Calculated properties

crystal & space group & case & measured & functional & calculated band gap [eV] \\
\hline
ScNaTe$_{2}$ & P$\bar{3}$m1 & - & ScNaTe2 (R-3m): band gap = 1.2 eV (powder, optical absorption) & GW (G0W0@r2SCAN) & 1.96 \\
SnZnTe2 & R3m & at 1 GPa & - & MS0 & 0.19 \\
BaCa$_{3}$Se$_{4}$ & Cmmm & - & - & PBEsol+D3(BJ) & 1.84 \\
MgCdHg$_{2}$Se$_{4}$ & I$\bar{4}$2m & uniaxial strain ∥ [100]: +0.8% & - & HSE & 1.07 \\